Calculated properties

Calculations on spinel cadmium indate (Fd-3m) ((110) plane strained biaxially by +1%) with HSE06 yield a theoretical E_g^dir of 2.556 eV.

Calculations on SrSnS2 (Pm) (lattice fixed to that of SrGeS2) with HSE06 yield a theoretical E_g^dir of 1.030 eV.

Calculations on BaScSiF (P4/nmm) with HSE06 yield a theoretical E_g^dir of 1.412 eV.

Calculations on Ba3Al4O9 (R-3m) with LDA yield a theoretical E_g^dir of 4.110 eV.

Calculations on LiO (P42/mnm) (+1.6% uniaxial strain along [100]) with rSCAN yield a theoretical E_g^dir of 4.384 eV. In experiments on unstrained LiO (P63/mmc), the optical gap is 3.0 eV (powder, 295 K, UV/Vis diffuse reflectance).

With r2SCAN+rVV10, we obtain for MgAu2F8 (C2/m) (remark: doubtful) a theoretical E_g^dir of 2.157 eV.

Calculations on CsInI2 (R-3m) with M06-SX yield a theoretical E_g^dir of 3.499 eV.

Calculations on SrPbSn2O6 (Imm2) with HSE06 yield a theoretical E_g^dir of 3.754 eV.

With PBE0-1/3, we obtain for Hf3ZrSe8 (P-3m1) a theoretical E_g^dir of 3.014 eV.

Calculations on CsK2BiF6 (R3) with HSE06 yield a theoretical E_g^dir of 6.269 eV.

Calculations on chalcopyrite zinc germanium arsenide (-2% uniaxial strain parallel to [100]) with DD-r2SCANH yield a theoretical E_g^dir of 0.916 eV. Experimentally, unstrained ZnGeAs2 (chalcopyrite, I-42d) has a band gap of 1.15 eV (at Γ).

Calculations on CaSc2ZrO6 (R3) with rev-vdW-DF2 yield a theoretical E_g^dir of 4.414 eV.

With TASK, we obtain for Ga4PAs2Sb (I-4) (uniaxial strain ∥ [110]: -3%, transverse dimensions constant) a theoretical E_g^dir of 1.290 eV.

Calculations on Rh3P3I5F (P31m) with HSE06+D3(BJ) yield a theoretical E_g^dir of 0.779 eV and an orientationally averaged effective hole mass (harmonic average) of 0.457 m0.

With LDA, we obtain for BiSeO (I4/mmm) (under 2 GPa pressure) a theoretical E_g^dir of 0.460 eV.

With rev-vdW-DF2, we obtain for CdSb2 (Pna21) a theoretical E_g^dir of 0.488 eV.

Calculations on MgHg2Te3 (I-4m2) with HISS yield a theoretical E_g^dir of 1.165 eV.

With r2SCAN+D3(BJ)+SOC, we obtain for Zn3WN4 (I-42m) a theoretical E_g^dir of 2.590 eV.

Calculations on K3VO4 (I-42m) (+2% biaxial strain in the (001) plane) with r2SCAN yield a theoretical E_g^dir of 4.139 eV.

With evGW0@r2SCAN, we obtain for KCuTe (P-6m2) a theoretical E_g^dir of 1.581 eV.

With r2SCAN0, we obtain for CsGeSbI6 (P312) a theoretical E_g^dir of 3.938 eV.

With evGW@r2SCAN, we obtain for Na4BaSb2 (R-3m) a theoretical E_g^dir of 1.652 eV.

With M11, we obtain for Cd4S2SeTe (P3m1) a theoretical E_g^dir of 5.251 eV.

Calculations on Ca3CdO4 (Pmmm) ((001) plane strained biaxially by -0.5%) with DD-r2SCANH yield a theoretical E_g^dir of 5.436 eV.

Calculations on Ca2SCl2 (P-3m1) with HSE06+D3(BJ) yield a theoretical E_g^dir of 5.383 eV and an orientationally averaged effective hole mass (harmonic average) of 0.941 m0.

With WC, we obtain for PbFCl-type BaFI a theoretical E_g^dir of 3.919 eV.

Calculations on La2Y2O4TeSe (Amm2) with HSE06 yield a theoretical E_g^dir of 2.998 eV.

With MS1, we obtain for Sn3Si5 (R3m) (at 8 GPa) a theoretical E_g^dir of 0.742 eV.

With LDA, we obtain for K3TaO8 (I-42m) (lattice fixed to that of Rb3TaO8) a theoretical E_g^dir of 3.429 eV.

With PBEsol, we obtain for Na2MgHgF6 (R3) (uniaxial strain ∥ [1-100]: +1%, transverse dimensions constant) a theoretical E_g^dir of 3.000 eV.

With DD-r2SCANH, we obtain for Cs2BaH4 (I4/mmm) a theoretical E_g^dir of 4.953 eV.

With PBEsol, we obtain for RbAuSe (Cmcm) a theoretical E_g^dir of 1.957 eV.